First-principles data

At the MACE-MPA-0 (machine-learned potential) level, EuGe2-type CaSi₂ (P3̄m1) (biaxially strained by -1.5% in the (112̄0) plane) (remark: without LO-TO splitting) shows a top zone-centre optical mode of 405 1/cm. When unstrained CaSi2 (layered Zintl phase, R-3m) is measured, the highest zone-centre phonon is 415 cm⁻¹ (powder, Raman spectroscopy). According to MACE-MPA-0 (machine-learned potential), Sn₂ScTaO₆ (P4/mmm) has an E_form of -2.39 eV/atom. At the r2SCAN meta-GGA level, ordered BaZr₀.₅Ti₀.₅O₃ (P4/mmm) (uniaxially strained by -1.5% along [110]) shows an average volume per atom of 13.8 Å3/atom. At the DFT (PBE) level, ZrHf₅N₆ (C2/m) shows a ρ of 12.59 g/cc, a mean nearest-neighbour distance of 2.257 angstrom, a cell parameter a of 16.71 angstrom, a lattice parameter b of 3.211 angstrom, a lattice parameter c of 5.568 angstrom and a conventional unit-cell parameter β of 109.4 degrees. According to WC, BaMnSb₂ (I4/mmm) has a largest on-site spin moment of 3.823 μB. Experiment gives it an ordered moment of 3.95 μB (for Mn, at 4 K, by neutron diffraction, on a single crystal). At the PET-OMat-S (machine-learned potential) level, Rb6BiAs (P4/mmm) (at 6 GPa) shows an average volume per atom of 32.6 Å3/atom. According to rev-vdW-DF2, Al₂B₄N₃As₃ (Amm2) (constrained to the Al₂B₄N₃P₃ lattice) has a CBM effective mass of 0.59 m_e. According to HSE06 hybrid DFT, ordered LuTa₀.₅Nb₀.₅O₄ (P2) has a theoretical minimum direct band gap of 5.303 eV. According to DFT (PBEsol), ErNbO4 (I-4m2) (+3% biaxial strain in the (001) plane) has an average volume per atom of 14.7 Å3/atom. At the GFN1-xTB (tight binding) level, rhombohedral Bi₂Se₃ (biaxially strained by -2% in the (0001) plane) shows a strain-induced change in total energy of 4.944 meV per atom and a ⟨σ∥⟩ (tension positive) of -1.577 GPa. According to LAK, NbMo3Se8 (Pmm2) (-2.25% biaxial strain in the (001) plane, other dimensions held) (remark: doubtful) has a density of states within about 0.4 eV of the Fermi energy of 0.250 states/eV per atom. According to DFT (PBEsol), ZrNbCN (P4/mmm) (uniaxially strained by -1.5% along [001]) has an average volume per atom of 11.4 Å3/atom.